Calculated properties

We ran MACE-MPA-0 (machine-learned potential) on tetragonal Cu2SrO2 in No. 141 (under biaxial strain of -0.8% in the (001) plane) and found that its volume is 14.9 Å³/atom. In the lab, unstrained CaAl2Ge2 (P-3m1) shows a volume of 21.68 Å³/atom (293 K, diffraction). When CaAl2Ge2 in P-3m1 (-0.8% uniaxial strain along [0001]) is calculated with DFT (LDA), the volume is 20.4 Å³/atom. When trigonal Ge2SbInS5 in No. 156 is calculated with rVV10, the volume is 23.0 Å³/atom. We ran DFT-PBEsol on BaCaTi2O6 in P4/mmm and found that its volume is 12.0 Å³/atom. We ran DFT (r2SCAN) on cubic PbLa3 in No. 221 and found that its volume is 32.8 Å³/atom. We ran DFT-PBEsol on monoclinic SnPbS2 in No. 8 (under biaxial strain of -3% in the (010) plane) and found that its volume is 23.8 Å³/atom. When monoclinic RhRu in No. 12 (under biaxial strain of -0.8% in the (100) plane) is calculated with PET-MAD-S 1.6 (machine-learned potential), the volume is 13.4 Å³/atom. We ran DFT-PBEsol on tetragonal Zr2PbCaO6 in No. 121 and found that its volume is 13.4 Å³/atom. When WAg in Cmmm is calculated with PET-OMat-S (machine-learned potential), the volume is 16.8 Å³/atom. Measurements on Ag (Fm-3m) at ambient pressure find a volume of 16.87 Å³/atom (diffraction). We ran DFT-PBEsol on Ag in Fm-3m (at 12 GPa) and found that its volume is 15.4 Å³/atom. We ran SevenNet-l3i5 (machine-learned potential) on trigonal ordered CrW0.5Mo0.5N2 in No. 156 and found that its volume is 9.4 Å³/atom. When SrCr2BiO6 in R3 is calculated with PBE+U, the volume is 12.3 Å³/atom. When Bi4Ti3O12 (Fmmm) at ambient pressure is measured, the volume is 12.97 Å³/atom (diffraction). We ran DFT-PBE on Bi4Ti3O12 in C2/m (at 8 GPa) and found that its volume is 12.4 Å³/atom. We ran WC on CaMnFeP2 in I-4m2 (+2% biaxial strain in the (001) plane) and found that its volume is 14.6 Å³/atom. When orthorhombic Co3Fe in No. 65 (under biaxial strain of -2.4% in the (001) plane) is calculated with DFT-PBEsol, the volume is 10.3 Å³/atom. We ran MACE-MPA-0 (machine-learned potential) on trigonal ordered ScAl0.5Ga0.5Sb2 in No. 156 and found that its volume is 32.9 Å³/atom. Measurements on TiO2 (P42/mnm) find a volume of 10.41 Å³/atom (diffraction). We ran PET-OMAD-S+D3(BJ) (machine-learned potential) on TiO2 in P3221 and found that its volume is 19.3 Å³/atom. Experimentally, unstrained MoN (P63mc) has a volume of 10.01 Å³/atom (diffraction). When δ-MoN in No. 186 (+2% [0001] uniaxial strain) is calculated with DFT-PBE, the volume is 10.2 Å³/atom. We ran rVV10 on ZrSnS4 in P-3m1 and found that its volume is 23.3 Å³/atom. We ran DFT-PBE on SiGe in Imm2 and found that its volume is 22.0 Å³/atom. In the lab, Ru2B3 (P63/mmc) shows a volume of 9.36 Å³/atom (diffraction). When hexagonal Ru2B3 in No. 194 is calculated with DFT-PBEsol, the volume is 9.2 Å³/atom. When orthorhombic ZnCa2O3 in No. 71 (under biaxial strain of +2.4% in the (001) plane) is calculated with DFT-PBE, the volume is 13.3 Å³/atom. We ran DFT-PBEsol on monoclinic ordered Al0.5Ga1.5O3 in No. 8 and found that its volume is 10.2 Å³/atom. We ran EAM (force field) on WMo in Cmme (-2% biaxial strain in the (010) plane) and found that its volume is 15.4 Å³/atom. When monoclinic ordered In0.5Ga1.5O3 in No. 7 is calculated with SevenNet-0+D3(BJ) (machine-learned potential), the volume is 10.3 Å³/atom. We ran MACE-MPA-0 (machine-learned potential) on trigonal TiOTe in No. 156 and found that its volume is 19.7 Å³/atom. When tetragonal SnSiTe in No. 129 (under biaxial strain of +0.8% in the (001) plane) is calculated with rev-vdW-DF2, the volume is 26.8 Å³/atom. In the lab, Pt (Fm-3m) shows a volume of 15.09 Å³/atom (diffraction). We ran CHGNet 0.3.0 (machine-learned potential) on Pt in Im-3m and found that its volume is 16.0 Å³/atom. When Sn2SSe3 in P2/m (+3.6% biaxial strain in the (001) plane) is calculated with PBE+D3(BJ), the volume is 25.4 Å³/atom. As measured, unstrained WS2 (P63/mmc) has a volume of 17.68 Å³/atom (diffraction). We ran r²SCAN+D3(BJ)-ATM on hexagonal WS2 in No. 194 (under biaxial strain of +2% in the (0001) plane) and found that its volume is 18.8 Å³/atom. Experimentally, LaOCl (P4/nmm) has a volume of 19.47 Å³/atom (293 K, diffraction). When tetragonal LaOCl in P4/nmm is calculated with DFT-PBEsol, the volume is 19.2 Å³/atom. In the lab, unstrained InBiO3 (Pnma) shows a volume of 13.99 Å³/atom (diffraction). When orthorhombic InBiO3 in No. 62 (under biaxial strain of +3% in the (001) plane) is calculated with PBE+D3, the volume is 14.7 Å³/atom.